When AgLi4Cl5 (space group I4/mmm, #139) is calculated with PET-MAD-S 1.6 (machine-learned potential), the average volume per atom is 18.3 Å3/atom.
We ran revPBE+D3(BJ) on AlN (under uniaxial strain of +1% in the [11-20] direction) and found that its average volume per atom is 10.3 Å3/atom. When unstrained AlN (P63mc) is measured, the volume is 10.43 Å³/atom (diffraction).